First-principles data

## Sc2GaAlO6 (space group R3)
MS2 results
remark: doubtful: it includes the strain energy of another functional's geometry
energy of formation: -3.1 eV per atom

## monoclinic RuFeTe2Se2 (space group P2/m)
revPBE results
remark: doubtful
lowest optical phonon at the zone centre (negative if imaginary): 106.6 cm⁻¹

## LiCaGaAs2 (space group P3m1), -1.2% biaxial strain in the (0001) plane
DFT-PBEsol results
lowest optical phonon at the zone centre (negative if imaginary): 83.30 cm⁻¹

## hexagonal WMoS4 (space group P-6m2), +3.6% uniaxial strain along [0001], other dimensions held
PBE+D3(BJ) results
lowest optical phonon at the zone centre (negative if imaginary): 24.63 cm⁻¹
mean electronic relative permittivity: 11.45

## cubic KBiTi2O6 (space group Fm-3m)
DFT-PBE results
mean electron mass: 0.30 electron masses

## cubic Ni2MnIn (space group Fm-3m), -0.8% biaxial strain in the (001) plane
PW91 results
density of states within about 0.2 eV of the Fermi level: 0.686 states/eV per atom
mean Fermi velocity: 4.639 10⁵ m/s
spin polarisation near the Fermi level: -35.83 %
largest spin moment on one atom: 3.585 μB
experimental value: unstrained Ni2MnIn (Fm-3m): ordered moment 3.7 μB (for Mn, 15 K, XMCD)

## β-cristobalite silicon dioxide (space group I-42d), +1.5% biaxial strain in the (001) plane, other dimensions held
HSE06@PBE results
theoretical band gap: 7.4 eV
experimental value: unstrained SiO2 (phase not stated): band gap 9.0 eV (300 K)

## tetragonal HfZr3O8 (space group I-42m)
SCAN results
remark: doubtful: it includes the strain energy of another functional's geometry
energy of formation: -3.8 eV per atom